Computed values

[r²SCAN+rVV10] C12H12BiCl3N2 in P-1: energy spacing of the two uppermost valence bands = 0.02 eV
[r²SCAN] Ge4 Ni3 Rh1 Sr2 in P-4m2: stiffness coefficient c11 = 163 GPa, stiffness coefficient c12 = 51.2 GPa, stiffness coefficient c13 = 76.8 GPa, stiffness coefficient c33 = 134 GPa, stiffness coefficient c44 = 66.9 GPa, stiffness coefficient c66 = 36.3 GPa
[r²SCAN+rVV10] I5 La2 in P21/m: atomic volume = 40.0 Å³/atom; vs measured: volume 39.52 Å³/atom (293 K, diffraction)
[r²SCAN] Ag1 La2 Pt2 in P4/mbm: reflectance dip wavelength = 530 nm, reflectance at the dip = 39 %
[r²SCAN+U+rVV10] CeMnBr6 in P-31m: G-modulus = 5.7 GPa, Young's modulus E = 14.9 GPa, Poisson ratio = 0.31, mass density = 4.27 g/cm³, K = 11.7 GPa, universal anisotropic index = 7.0
[r²SCAN] Cr1 Ga2 Ni9 in P4/mmm: G-modulus = 95.2 GPa, Young's modulus E = 247 GPa, Poisson ratio = 0.30, mass density = 9.07 g/cm³, K = 203 GPa, universal anisotropic index = 0.85
[r²SCAN+U] Rb2Ni(SeO4)2·6H2O in P21/c: formation energy from the elements = -1.22 eV atom⁻¹
[r²SCAN] Co4 Cu1 Zr1 in F-43m: formation energy from the elements = -0.10 eV atom⁻¹
[r²SCAN] Au6 Ge1 Mn1 in I4/mmm: free-carrier plasma frequency = 5.80 eV, RMS Fermi velocity = 8.75 ×10⁵ m/s, ρ_0λ product = 13.6 ×10⁻¹⁶ Ω m², smallest principal plasma frequency = 5.05 eV, largest principal plasma frequency = 6.15 eV, figure of merit ρλ along the optimal transport axis = 12.4 ×10⁻¹⁶ Ω m²
[r²SCAN] Ti4As3 in I-43d: Ti 3d partial density of states at the Fermi level per eV per Ti atom = 1.28, As 4s partial density of states at the Fermi level per eV per As atom = 0.011, As 4p partial density of states at the Fermi level per eV per As atom = 0.13
[r²SCAN] Ag1 Pt2 Sr6 in P-31m: ρ × λ (worst axis) = 47.0 ×10⁻¹⁶ Ω m²
[r²SCAN] Eu3Ir4Ge4 in I-43m: d(log moment)/d(log volume) = 0.04, K = 131 GPa
[r²SCAN] Eu1 Na1 P2 S6 in P-1: average QTAIM atomic volume of Na = 10.6 Å^3, average QTAIM atomic volume of Eu = 18.2 Å^3, average QTAIM atomic volume of P = 10.6 Å^3, average QTAIM atomic volume of S = 31.1 Å^3
[r²SCAN] Ca1 F6 Sb1 in R-3: occupation n_5s per Sb atom = 1.3, occupied Sb 5s band center relative to the valence band maximum = -6.98 eV, occupation n_5p per Sb atom = 0.9, occupied Sb 5p band center relative to the valence band maximum = -7.24 eV, occupation n_2p per F atom = 5.7, occupied F 2p band center relative to the valence band maximum = -5.35 eV
[r²SCAN] LiScSiO4 in Pnma: average QTAIM atomic volume of Li = 3.2 Å^3, average QTAIM atomic volume of Sc = 8.5 Å^3, average QTAIM atomic volume of Si = 2.8 Å^3, average QTAIM atomic volume of O = 15.1 Å^3
[r²SCAN] Pd1 Y2 Zn1 in P4/mmm: bulk modulus K = 79 GPa